Computed values

## rock-salt lanthanum arsenide (space group Fm-3m)
DFT-PBEsol results
shear modulus (Hill average): 43.27 GPa
Young's modulus (Hill average): 107.9 GPa
elastic constant C11: 170.1 GPa
elastic constant C12: 21.38 GPa
elastic constant C44: 29.63 GPa
Poisson's ratio (Hill average): 0.247

## ScGa2AlO6 (space group R3)
SevenNet-l3i5 (machine-learned potential) results
shear modulus (Hill average): 84.16 GPa
Young's modulus (Hill average): 220.1 GPa
elastic constant C11: 335.2 GPa
elastic constant C12: 156.0 GPa
elastic constant C13: 111.4 GPa
elastic constant C33: 298.3 GPa

## PbSi (space group I-4m2)
SevenNet-l3i5 (machine-learned potential) results
remark: doubtful: the cell is unstable against strain in DFT
shear modulus (Hill average): 10.68 GPa
Young's modulus (Hill average): 29.95 GPa
elastic constant C11: 67.40 GPa
elastic constant C12: 49.77 GPa
elastic constant C13: 27.58 GPa
elastic constant C33: 116.6 GPa

## HfN2Zr (space group P-3m1)
MACE-MPA-0 (machine-learned potential) results
shear modulus (Hill average): 147.8 GPa
Young's modulus (Hill average): 370.7 GPa
elastic constant C11: 462.8 GPa
elastic constant C12: 142.9 GPa
elastic constant C13: 135.5 GPa
elastic constant C33: 508.5 GPa

## IrCu (space group R-3m)
PET-OMAD-S (machine-learned potential) results
shear modulus (Hill average): 111.0 GPa
Young's modulus (Hill average): 291.4 GPa
energy relative to the P-1 structure: -372.8 meV/atom
Poisson's ratio (Hill average): 0.312
longitudinal speed of sound in a polycrystal: 4.977 km/s
transverse speed of sound in a polycrystal: 2.600 km/s

## cubic calcium titanate
MACE-MPA-0 (machine-learned potential) results
shear modulus (Hill average): 101.2 GPa
Young's modulus (Hill average): 255.7 GPa
elastic constant C11: 332.5 GPa
elastic constant C12: 104.1 GPa
elastic constant C44: 93.30 GPa
Poisson's ratio (Hill average): 0.264
experimental value: CaTiO3 (perovskite, Pnma): shear modulus 104 GPa, Poisson's ratio 0.25

## Ga2O5Zn2 (space group P6_3/mmc)
SevenNet-0 (machine-learned potential) results
shear modulus (Hill average): 45.35 GPa
Young's modulus (Hill average): 124.0 GPa
elastic constant C11: 215.8 GPa
elastic constant C12: 150.4 GPa
elastic constant C13: 100.9 GPa
elastic constant C33: 266.8 GPa

## In3Ga3As5Sb (space group Cm)
PET-MAD-S 1.6 (machine-learned potential) results
shear modulus (Hill average): 30.73 GPa
Young's modulus (Hill average): 77.91 GPa
Poisson's ratio (Hill average): 0.268
Vickers hardness (empirical estimate): 4.640 GPa
longitudinal speed of sound in a polycrystal: 4.203 km/s
transverse speed of sound in a polycrystal: 2.367 km/s

## Pb3Sn2S2Se3 (space group R3m)
MACE-MPA-0 (machine-learned potential) results
shear modulus (Hill average): 14.50 GPa
Young's modulus (Hill average): 37.90 GPa
Poisson's ratio (Hill average): 0.307
longitudinal speed of sound in a polycrystal: 2.767 km/s
transverse speed of sound in a polycrystal: 1.460 km/s
elastic Debye temperature: 159.4 K

## lithium indium diselenide (space group P-4m2)
MACE-MPA-0+D3(BJ) (machine-learned potential) results
shear modulus (Hill average): 14.52 GPa
Young's modulus (Hill average): 38.60 GPa
elastic constant C11: 69.73 GPa
elastic constant C12: 17.50 GPa
elastic constant C13: 30.19 GPa
elastic constant C33: 46.75 GPa

## beta-germanium nitride
PET-MAD-S 1.6 (machine-learned potential) results
shear modulus (Hill average): 81.23 GPa
Young's modulus (Hill average): 213.4 GPa
elastic constant C11: 294.0 GPa
elastic constant C12: 160.0 GPa
elastic constant C13: 99.78 GPa
elastic constant C33: 415.6 GPa
experimental value: Ge3N4 (γ, spinel, Fd-3m): shear modulus 141 GPa (nanoindentation)

## fcc aluminum
EAM (force field) results
shear modulus (Hill average): 25.66 GPa
Young's modulus (Hill average): 69.08 GPa
elastic constant C11: 104.6 GPa
elastic constant C12: 59.97 GPa
elastic constant C44: 28.16 GPa
experimental value: shear modulus 24.5 GPa (annealed), Young's modulus 70.3 GPa (99% purity), C11 108 GPa (fcc, single crystal, 298 K), C12 61 GPa (face-centred cubic, literature experiment), C44 28 GPa (fcc)

## CoNiRuSi6 (space group P3m1)
MACE-MPA-0 (machine-learned potential) results
shear modulus (Hill average): 33.63 GPa
Young's modulus (Hill average): 94.58 GPa
elastic constant C11: 210.3 GPa
elastic constant C12: 138.3 GPa
elastic constant C13: 142.1 GPa
elastic constant C33: 251.3 GPa

## Mo4S7Se (space group Cm)
MACE-MPA-0+D3(BJ) (machine-learned potential) results
shear modulus (Hill average): 43.76 GPa
Young's modulus (Hill average): 111.5 GPa
Poisson's ratio (Hill average): 0.274

## rock-salt HgS (space group Fm-3m)
CHGNet 0.3.0 (machine-learned potential) results
shear modulus (Hill average): 5.44 GPa
Young's modulus (Hill average): 15.85 GPa
elastic constant C11: 66.24 GPa
elastic constant C12: 58.36 GPa
elastic constant C44: 6.75 GPa
Poisson's ratio (Hill average): 0.457

## Co7Cu (space group Cmm2)
EAM (force field) results
shear modulus (Hill average): 65.85 GPa
Young's modulus (Hill average): 176.2 GPa
Poisson's ratio (Hill average): 0.338
longitudinal speed of sound in a polycrystal: 5.520 km/s
transverse speed of sound in a polycrystal: 2.732 km/s
elastic Debye temperature: 408.1 K

## CdCu2Se4Ti (space group I-42m)
SevenNet-l3i5 (machine-learned potential) results
shear modulus (Hill average): 14.23 GPa
Young's modulus (Hill average): 39.36 GPa
elastic constant C11: 68.24 GPa
elastic constant C12: 51.30 GPa
elastic constant C13: 49.35 GPa
elastic constant C33: 68.27 GPa

## MnNbP2 (space group P-3m1)
PET-OMat-S (machine-learned potential) results
shear modulus (Hill average): 90.21 GPa
Young's modulus (Hill average): 222.9 GPa
elastic constant C11: 183.1 GPa
elastic constant C12: 67.78 GPa
elastic constant C13: 137.9 GPa
elastic constant C33: 349.4 GPa

## BiSbSe3 (space group R3m)
DFT (LDA) results
shear modulus (Hill average): 29.43 GPa
Young's modulus (Hill average): 73.14 GPa
elastic constant C11: 100.8 GPa
elastic constant C12: 28.10 GPa
elastic constant C13: 30.73 GPa
elastic constant C33: 58.61 GPa

## C2SiTi2V (space group P6_3mc)
PET-MAD-S 1.6 (machine-learned potential) results
shear modulus (Hill average): 125.0 GPa
Young's modulus (Hill average): 305.6 GPa
elastic constant C11: 319.6 GPa
elastic constant C12: 100.9 GPa
elastic constant C13: 123.1 GPa
elastic constant C33: 318.4 GPa

## ReS8Sn2W (space group Pmm2)
PET-OMat-S (machine-learned potential) results
shear modulus (Hill average): 16.73 GPa
Young's modulus (Hill average): 43.90 GPa
Poisson's ratio (Hill average): 0.312
longitudinal speed of sound in a polycrystal: 3.310 km/s
transverse speed of sound in a polycrystal: 1.730 km/s
elastic Debye temperature: 207.6 K

## AuCuNi2Sn4 (space group P2/m)
SevenNet-l3i5 (machine-learned potential) results
shear modulus (Hill average): 22.69 GPa
Young's modulus (Hill average): 62.72 GPa

## Al2GeO7Si (space group Cm)
MACE-MPA-0 (machine-learned potential) results
shear modulus (Hill average): 79.03 GPa
Young's modulus (Hill average): 203.7 GPa

## WMo3N4 (space group P-6m2)
PET-OMAD-S (machine-learned potential) results
shear modulus (Hill average): 195.3 GPa
Young's modulus (Hill average): 493.8 GPa
elastic constant C11: 557.2 GPa
elastic constant C12: 220.0 GPa
elastic constant C13: 230.3 GPa
elastic constant C33: 679.0 GPa